Calculated properties

[evGW0@r²SCAN] Ag2MgSnS4 (silver magnesium tin sulfide) in #40: computed Eg (direct) = 1.437 eV
[vdW-DF-cx] intermetallic AgIn8Bi2 in #12, -3.6% biaxial strain in the (100) plane: electronic DOS in a window of about ±0.4 eV centered on the Fermi energy = 0.454 states/eV per atom
[OFR2] CrCa2SbO6 in #12: magnetization M = 0.30 μB per atom; vs experimental value: CrCa2SbO6 (P21/c): saturation moment per atom 0.236 μB (powder, 5 K, magnetometry)
[r²SCAN] ordered Ba0.5Sr0.5RuO3 in #44: electronic DOS in a window of about ±0.2 eV centered on the Fermi energy = 0.247 states/eV per atom, spin polarization near EF = -83.27 %, largest on-site spin moment = 1.408 μB
[HSE12] intermetallic HgAg4 in #71: electronic DOS in a window of about ±0.2 eV centered on the Fermi energy = 0.225 states/eV per atom
[HSE06] tricopper silicide in #225: elastic constant C44 = 91.68 GPa, ν (Hill average) = 0.392
[PBEsol] intermetallic Zr4CoRh5Sn4 in #6 (remark: doubtful: the average over energy may be far from the value at the Fermi level itself, and can even change the other way): electronic DOS in a window of about ±0.4 eV centered on the Fermi energy = 0.621 states/eV per atom
[PBEsol] CrGa in P213 (remark: not the ground state; doubtful): electronic DOS in a window of about ±0.2 eV centered on the Fermi energy = 1.037 states/eV per atom
[vdW-DF2] red oxygen (O), at 6 GPa: average volume per atom = 10.2 Å3/atom
[r²SCAN+SOC] intermetallic Y4Ir7Pb6 in #229: average volume per atom = 20.5 Å3/atom
[PBEsol] intermetallic Hf2Mn3Fe in #166: magnetization M = 0.54 μB per atom
[HSE06] intermetallic FeIr3 in #221, on the lattice of UIr3: electronic DOS in a window of about ±0.2 eV centered on the Fermi energy = 0.676 states/eV per atom, spin polarization near EF = -32.59 %, Hill-averaged shear modulus GH = 83.82 GPa, VRH Young's modulus = 210.5 GPa, elastic constant C11 = 212.3 GPa, elastic constant C12 = 109.4 GPa